Al2Ba2InS8V [#111] was studied in DFT-PBEsol (remark: doubtful: the gap is so narrow that the bands may be inverted), where its electron effective mass equals 1.13 m₀.
Within DFT-r2SCAN, Sr2Zn4Ga3Sn [P-4m2] (at 2 GPa) is found to have an a-axis length of 4.341 Å, a c of 10.87 Å, a density of 6.201 g/cm^3, a mean nearest-neighbour (NN) spacing of 2.703 Å, a minimum first-shell coordination distance d_min of Zn of 2.476 Å and a maximum first-shell bond length around zinc of 2.696 Å.
KYHfTiO6 [F-43m] (at 8 GPa) was studied in MS1, where its electron effective mass equals 0.52 m₀.
Within DFT (LDA), gamma-HZr [#131] (+0.8% biaxial strain in the (001) plane) is found to have a cell volume per atom of 12.5 Å^3/atom. As measured, unstrained HZr (P42/mmc) has a volume of 13.01 Å³/atom (diffraction).
HfNi3Si4 [#6] was studied in PET-OMat-S (machine-learned potential), where its wavenumber of the lowest-lying optical phonon at the Brillouin zone centre (negative if imaginary) equals 100.3 cm^-1.
Within r2SCAN+rVV10, β-FeSi2 (at 2 GPa) is found to have a calculated Eg (direct) of 1.077 eV. In experiments on FeSi2 (beta, Cmce) at ambient pressure, the smallest direct gap is 0.85 eV (optical).
Se6TiVZr [#8] was studied in DFT (LDA), where its electronic density of states near the Fermi level (within about 0.2 eV) equals 0.569 states/eV per atom, its degree of spin polarisation around EF equals 67.77 % and its maximum atom-resolved spin moment equals 1.292 μ_B.
Within DFT (LDA), AlGaS2 [Cm] is found to have a hole effective mass (harmonic mean over directions) of 0.601 m₀.